We ran LDA on Nb₂OsIrSn₂ in R3m, No. 160 and found that its density ρ is 11.56 g/cm3 and its Fermi-level density of states is 0.84 per eV per atom.

When Li₅AsO₅ in C2/m, No. 12 is calculated with r2SCAN, the largest principal effective mass of holes is 12.27 m0, the splitting between the top two valence bands at the VBM is 0.04 eV, the minimum interband spacing to the next-higher band over near-edge electron states is 2.25 eV, the minimum energy spacing between the highest and second-highest valence bands near the band edge is 0.00 eV, the abs(Ec↑ − Ec↓) is 0.00 eV and the energy separation between the VBM and the opposite-spin valence band edge is 0.00 eV.

When SbAsO4 in P21/m is calculated with r2SCAN, the density ρ is 4.72 g/cm3, the energy above the convex hull of competing phases is 21 meV/atom and the cohesive energy is 4.17 eV atom⁻¹.

When Na₅H(OH)₄ in C2, No. 5 is calculated with r2SCAN (remark: without LO-TO splitting), the highest optical phonon frequency at Γ is 3692 cm⁻¹.

When Lu₂ZnS₄ in Fd-3m, No. 227 is calculated with r2SCAN, the me* is 0.27 m0.

We ran optB86b-vdW on rhombohedral dibismuth tritelluride in R-3m, No. 166 and found that its volume is 35 Å³/atom. In the lab, it shows a volume of 33.95 Å³/atom (diffraction).

When BaPtCdIn2 in I4mm is calculated with isotropic Eliashberg theory in PBEsol, the isotropic Eliashberg Tc is 1.5 K.

We ran r2SCAN on CuAlSi₂As₄ in I-4, No. 82 (gap: HSE06, wavelength: 589, thickness: 500) and found that its theoretical Kane energy at the minimum direct band gap is 0.00 eV.